First-principles data

Be2Zn3Se4Te (R3m) was studied in HSE06, where its lattice parameter along the a axis equals 3.945 Å, its lattice parameter c equals 48.47 Å, its D_calc equals 5.014 g/cm3, its mean nearest-neighbour (NN) spacing equals 2.380 Å, its d_min(Be–first shell) equals 2.217 Å and its d_max from Be to its first coordination shell equals 2.438 Å.

Hg2Br3I (Cm) (at 1 GPa) was studied in HSE06+D3, where its lattice parameter along the a axis equals 7.059 Å, its lattice parameter b equals 4.494 Å, its lattice parameter c equals 12.57 Å, its D_calc equals 6.396 g/cm3, its mean nearest-neighbour (NN) spacing equals 2.509 Å and its d_min(Hg–first shell) equals 2.476 Å.

LuF3 (P-3m1) was studied in r2SCAN, where its lattice parameter along the a axis equals 3.867 Å, its lattice parameter c equals 4.268 Å, its D_calc equals 6.969 g/cm3, its mean nearest-neighbour (NN) spacing equals 2.207 Å and its mean bond length at the Lu site for 8-fold coordination equals 2.244 Å. Experiment gives LuF3 (orthorhombic, Pnma) a density of 8.29 g/cm³.

Within r2SCAN, Al3P2As (I-4m2) (at 2 GPa) is found to have a lattice parameter along the a axis of 3.889 Å, a lattice parameter c of 16.49 Å, a D_calc of 2.901 g/cm3, a mean nearest-neighbour (NN) spacing of 2.372 Å, a d_min(Al–first shell) of 2.363 Å and a d_max from Al to its first coordination shell of 2.418 Å.

Hf2SnSe5Te (Cm) was studied in r²SCAN+D3(BJ), where its lattice parameter along the a axis equals 14.50 Å, its lattice parameter b equals 3.818 Å, its lattice parameter c equals 9.155 Å, its D_calc equals 6.794 g/cm3, its mean nearest-neighbour (NN) spacing equals 2.669 Å and its angle between the a and c axes of the conventional cell equals 105.7 deg.

Within r2SCAN, AgAlSiS4 (I-4) (+0.5% (001) biaxial strain) is found to have a lattice parameter along the a axis of 5.761 Å, a lattice parameter c of 9.366 Å, a D_calc of 3.111 g/cm3, a mean nearest-neighbour (NN) spacing of 2.213 Å, a d_min(Si–first shell) of 2.134 Å and a d_max from Si to its first coordination shell of 2.134 Å.

Within r2SCAN, rock-salt CaSe (Fm-3m) is found to have a lattice parameter along the a axis of 5.935 Å, a D_calc of 3.783 g/cm3, a mean nearest-neighbour (NN) spacing of 2.967 Å and a mean bond length at the Ca site for 6-fold coordination of 2.967 Å. In experiments on it, a = 5.91 Å (rocksalt) and the density is 3.8 g/cm³ (cubic, 298 K).

Within r2SCAN, SrZrPd2 (P4/mmm) (-1.5% biaxial strain in the (001) plane) is found to have a lattice parameter along the a axis of 3.399 Å, a mean nearest-neighbour (NN) spacing of 2.938 Å, a d_min(Zr–first shell) of 2.806 Å and a d_max from Zr to its first coordination shell of 2.806 Å.

MgCdSTe (Pmm2) was studied in r2SCAN, where its lattice parameter along the a axis equals 4.348 Å, its lattice parameter b equals 4.376 Å, its lattice parameter c equals 6.058 Å, its D_calc equals 4.271 g/cm3, its mean nearest-neighbour (NN) spacing equals 2.586 Å and its d_min(Te–first shell) equals 2.761 Å.

Ca2PdNiZn (Imm2) was studied in r2SCAN, where its lattice parameter along the a axis equals 4.183 Å, its lattice parameter b equals 8.742 Å, its lattice parameter c equals 5.494 Å, its D_calc equals 5.136 g/cm3, its mean nearest-neighbour (NN) spacing equals 2.684 Å and its d_min(Pd–first shell) equals 2.602 Å.

Within r2SCAN, NiPtCu2 (C2/m) is found to have a lattice parameter along the a axis of 4.560 Å, a lattice parameter b of 2.633 Å, a lattice parameter c of 8.439 Å, a D_calc of 12.69 g/cm3, a mean nearest-neighbour (NN) spacing of 2.513 Å and a mean bond length at the Ni site for 12-fold coordination of 2.553 Å.

NaBiHf2O6 (R3) was studied in r2SCAN, where its lattice parameter along the a axis equals 5.699 Å, its lattice parameter c equals 14.30 Å, its D_calc equals 8.486 g/cm3, its mean nearest-neighbour (NN) spacing equals 2.110 Å, its d_min(Na–first shell) equals 2.467 Å and its d_max from Na to its first coordination shell equals 2.587 Å.

InN (F-43m) (+2.4% uniaxial strain along [111]) was studied in r2SCAN, where its lattice parameter along the a axis equals 5.026 Å, its D_calc equals 6.744 g/cm3, its mean nearest-neighbour (NN) spacing equals 2.173 Å, its d_min(In–first shell) equals 2.173 Å, its d_max from In to its first coordination shell equals 2.188 Å and its mean ε_trans equals -0.566 %. In experiments on unstrained InN (3C, F-43m), a = 4.98 Å (298 K). In experiments on unstrained InN (cubic, F-43m), the density is 6.97 g/cm³ (X-ray).

Within r2SCAN, LaIn (Cmcm) is found to have a lattice parameter along the a axis of 4.862 Å, a lattice parameter b of 11.96 Å, a lattice parameter c of 4.584 Å, a D_calc of 6.321 g/cm3 and a mean nearest-neighbour (NN) spacing of 3.181 Å.

Within PBEsol, Rb2HgO2 (I4/mmm) (-2% (110) biaxial strain) is found to have a lattice parameter along the a axis of 4.105 Å, a lattice parameter c of 13.92 Å, a D_calc of 5.718 g/cm3, a mean nearest-neighbour (NN) spacing of 2.254 Å, a d_min(Rb–first shell) of 2.678 Å and a d_max from Rb to its first coordination shell of 2.970 Å. When unstrained Rb2HgO2 (I4/mmm) is measured, a = 4.13, c = 14.19 Å (diffraction).

V4Mo3 (R-3m) was studied in r2SCAN, where its lattice parameter along the a axis equals 4.288 Å, its lattice parameter c equals 18.68 Å, its D_calc equals 8.233 g/cm3 and its mean nearest-neighbour (NN) spacing equals 2.619 Å.

Nb3WMo4 (P4/mmm) was studied in r2SCAN, where its lattice parameter along the a axis equals 3.201 Å, its lattice parameter c equals 12.84 Å, its D_calc equals 10.68 g/cm3 and its mean nearest-neighbour (NN) spacing equals 2.765 Å.

Nb6WZn (I4/mmm) was studied in r2SCAN, where its lattice parameter along the a axis equals 4.625 Å, its lattice parameter c equals 12.97 Å, its D_calc equals 9.655 g/cm3 and its mean nearest-neighbour (NN) spacing equals 2.813 Å.

Within r2SCAN, Mg2CdZn2Se5 (R3m) (+1.5% (0001) biaxial strain) is found to have a lattice parameter along the a axis of 4.206 Å, a lattice parameter c of 50.51 Å, a D_calc of 4.420 g/cm3, a mean nearest-neighbour (NN) spacing of 2.526 Å, a d_min(Se–first shell) of 2.452 Å and a d_max from Se to its first coordination shell of 2.648 Å.

Within r2SCAN, Ca2Pd2Ag (C2/m) is found to have a lattice parameter along the a axis of 7.317 Å, a lattice parameter b of 8.418 Å, a lattice parameter c of 4.477 Å, a D_calc of 6.105 g/cm3, a mean nearest-neighbour (NN) spacing of 2.794 Å and a mean bond length at the Ag site for 4-fold coordination of 2.726 Å.

W2Mo (Cmmm) was studied in r2SCAN, where its lattice parameter along the a axis equals 4.469 Å, its lattice parameter b equals 13.41 Å, its lattice parameter c equals 3.165 Å, its D_calc equals 16.23 g/cm3 and its mean nearest-neighbour (NN) spacing equals 2.737 Å.

Rb2PtS2 (Immm) was studied in r2SCAN, where its lattice parameter along the a axis equals 3.649 Å, its lattice parameter b equals 7.331 Å, its lattice parameter c equals 9.878 Å, its D_calc equals 5.406 g/cm3 and its mean nearest-neighbour (NN) spacing equals 2.783 Å. As measured, it has a = 3.64, b = 7.33, c = 9.87 Å (diffraction, on the paper's own axes).

CaInMnF6 (P312) was studied in PBEsol, where its lattice parameter along the a axis equals 5.662 Å.

Within r2SCAN, CdHg2Se2Te (Cmc2_1) is found to have a lattice parameter along the a axis of 13.34 Å, a lattice parameter b of 7.709 Å, a lattice parameter c of 7.303 Å, a D_calc of 7.067 g/cm3 and a mean nearest-neighbour (NN) spacing of 2.693 Å.